Computed values

| Crystal | Space group | System | Theory | V/N [Å³/atom] | lab value |
|---|---|---|---|---|---|
| KTl2InBr4 | P2/m | - | DFT-PBEsol | 35 | - |
| CdZnSeTe | R3m | - | vdW-DF-C09 | 29 | - |
| ZnSe | P6222 | - | HSE06+D3 | 21 | ZnSe (F-43m): volume = 22.55 Å³/atom (diffraction) |
| SnMnBaSb | Cmcm | - | DFT (r2SCAN) | 30 | - |
| Zr4CN3 | R-3m | P = 3 GPa | DFT-PBEsol | 12 | - |
| In5MgO8 | F-43m | - | hybrid DFT (HSE06) | 13 | - |
| Hg3Cd3S4Se2 | P3m1 | - | DFT-PBEsol | 26 | - |
| In6Au2AgNi3 | R-3 | (0001) in-plane biaxial strain of +1.5% | hybrid DFT (HSE06) | 20 | - |
| SnTi3 | Pm-3m | (001) in-plane biaxial strain of +0.8% | DFT (r2SCAN) | 18 | - |
| Ba4SiGeS4Se4 | Pm | -0.75% uniaxial strain along [010] | DFT (r2SCAN) | 29 | - |
| Hf5Zn | P4/mmm | - | DFT-PBEsol | 20 | - |
| Ba2Ir2CoRhB4 | C222 | - | PET-OMat-S (machine-learned potential) | 17 | - |
| MoWTi6C4 | R3m | - | DFT (r2SCAN) | 13 | - |
| Rh5IrSi4 | C2/m | - | DFT (r2SCAN) | 14 | - |
| Al4Pt2Ru | R-3m | uniaxial strain ∥ [0001]: -1% | DFT-PBEsol | 15 | - |
| HfTaN2 | I41/amd | - | DFT (r2SCAN) | 11 | - |
| NiRu5 | P-6m2 | uniaxial strain ∥ [1-100]: +1.2% | r²SCAN+rVV10 | 13 | - |
| hafnium diselenide (HfSe2) | P21/c | - | SevenNet-0+D3(BJ) (machine-learned potential) | 22 | - |
| ZnN6 | P21/c | (100) in-plane biaxial strain of +1.5% | r²SCAN+D3(BJ) | 14 | - |
| InAl4P5 | R3m | - | PET-OMat-S (machine-learned potential) | 22 | - |
| Al3Pd2Ru | P4/mmm | - | DFT (r2SCAN) | 14 | - |
| Zr3SiSe | Cmcm | - | hybrid DFT (HSE06) | 21 | - |
| Sr2N2Cl | C2/c | -2% biaxial strain in the (001) plane | HISS | 19 | - |
| Ga4BSb5 | Imm2 | - | PET-OMAD-S (machine-learned potential) | 26 | - |
| IST (In3SbTe2) | Immm | P = 1.5 GPa | HISS+SOC | 28 | - |
| AlInP2 | P-4m2 | - | GFN1-xTB (tight binding) | 24 | - |
| inverse Heusler SnRuMn2 | F-43m | (111) in-plane biaxial strain of -1% | r²SCAN+rVV10 | 15 | - |
| Zn2AuBaSi | I4mm | - | AM05 | 21 | - |
| Ge5Sn | Imm2 | - | hybrid DFT (HSE06) | 25 | - |
| Bi2PbZn | I-42d | - | HISS | 35 | - |
| ZrMo2Si6 | C222 | - | PET-MAD-S 1.6 (machine-learned potential) | 14 | - |
| CdZnBa4 | Cmmm | - | HSE12s | 47 | - |